Computed values

Formula	Space group	System	experiment	Theory	Remark	Result
Mg2Cd	I4/mmm	wavelength: 633, thickness: 10	-	DFT-PBEsol	-	mean absorption of a small sphere in water from 400 to 700 nm 4.5 μm² per μm³; mean absorption of a small sphere in water from 700 to 1350 nm 1.1 μm² per μm³; mean ε2 of the transitions between bands from 800 to 2500 nm 46.7
trigonal BiScWO₆	P3, no. 143	-	-	DFT-r2SCAN	-	net magnetic moment 0.00 μB per atom
normal spinel MgIn₂S₄	-	-	density 4.132 g/cm³ (spinel, X-ray density)	DFT-r2SCAN	-	density 4.03 g/cm³; energy above competing phases -10 meV/atom; cohesive energy 3.66 eV/atom
SrCu2As2	I4/mmm	-	-	DFT-PBEsol	-	formation energy -0.53 eV per atom
TlICl	P4/nmm	-	-	r2SCAN+rVV10	-	density 5.89 g/cm³; cohesive energy 2.46 eV/atom
RbLiTlAsO4	Cmc21	-	-	r2SCAN+rVV10	-	density 5.53 g/cm³; energy above competing phases 32 meV/atom; cohesive energy 4.12 eV/atom
tetragonal LiB₃O₅	I-42d, no. 122	-	-	r2SCAN+rVV10	without LO-TO splitting	highest zone-center phonon frequency 1501 cm⁻¹
TeO2	P3121	-	TeO2 (P41212): highest zone-centre phonon 786 cm⁻¹ (at 85 K, by Raman scattering, on a single crystal)	DFT-r2SCAN	-	highest vibration at Γ, without the longitudinal shift 770 cm⁻¹; strongest Raman line between 120 and 400 cm⁻¹ 389 cm⁻¹; scattering efficiency of the strongest Raman line between 120 and 400 cm⁻¹ 680.5 10⁻⁹ per cm and steradian; scattering efficiency of all the Raman lines between 120 and 400 cm⁻¹, longitudinal ones aside 823.9 10⁻⁹ per cm and steradian; share of the strongest Raman line between 120 and 400 cm⁻¹ in the spectrum's area 36 %
monoclinic KSbTe₂	C2/c, no. 15	-	-	r2SCAN+rVV10	-	net magnetic moment 0.00 μB per atom
orthorhombic KY(TeO₃)₂	Pnma, no. 62	-	-	DFT-r2SCAN	-	density 4.52 g/cm³; energy above competing phases -27 meV/atom; cohesive energy 4.69 eV/atom
rhombohedral BaNb₂WSe₆	R32, no. 155	-	-	r2SCAN+rVV10	-	net magnetic moment 0.00 μB per atom
orthorhombic Ta₂Co₂NiGe	Cmcm, no. 63	-	-	DFT-r2SCAN	-	largest atomic moment 0.84 μB; magnetisation 0.00 T; size of the spin polarisation at Fermi level 0.0 %; lead of parallel spins over the best other order -4.9 meV per magnetic atom
orthorhombic RbSn₂F₅	Imm2, no. 44	-	-	an independent-particle absorption spectrum (r2SCAN+rVV10, shifted to HSE06's gap)	-	electronic permittivity by independent particles 3.22; spread of the onset of absorption between polarisations 0.09 eV; computed height of the onset of absorption above the band gap 0.06 eV
hexagonal KYO(CO₃)	P-6m2, no. 187	-	-	DFT-r2SCAN	-	volume 13.8 Å³ per atom
orthorhombic RbLu₂O₂F₃	Cmmm, no. 65	-	-	DFT-r2SCAN	-	static dielectric constant 9.0
Ga4SiS4	I-4	-	-	r2SCAN+rVV10	-	volume 21.6 Å³ per atom
hexagonal Cs₂SnGe₃O₉	P6₃/m, no. 176	gap: G0W0	-	the Bethe-Salpeter equation (on r2SCAN's bands, from G0W0's gap)	-	computed photon energy of the first bright exciton (counted from G0W0's gap) 5.62 eV
tetragonal Sr₂H₂IBr	P4/nmm, no. 129	-	-	r2SCAN+rVV10	-	largest Brillouin figure n⁷p²/ρv 417.4 10⁻⁹ m² s/kg; change of the mean refractive index with pressure 34.07 10⁻³ per GPa; largest stress-optic coefficient 18.17 per TPa; largest acousto-optic figure of merit for longitudinal sound 83.1 10⁻¹⁵ s³/kg
Th4Pt2Cd3	Cmmm	-	-	DFT-PBEsol	-	volume 25.7 Å³ per atom
tetragonal Ti₂PtH₂	I4/mmm, no. 139	-	-	DFT-r2SCAN	-	formation energy -0.69 eV per atom
rhombohedral KCaF₃	R3c, no. 161	-	-	DFT-PBEsol	-	net magnetic moment 0.00 μB per atom
monoclinic LiDyO₂	P2₁/c, no. 14	-	-	r2SCAN, of the electrons alone	-	refractive index 1.869; birefringence 0.032
monoclinic Hg₂Sb₃I	C2/c, no. 15	-	-	r2SCAN+rVV10	-	net magnetic moment 0.00 μB per atom
Li2Zn2TlP3	Imm2	-	-	DFT-r2SCAN	-	computed band gap 0.83 eV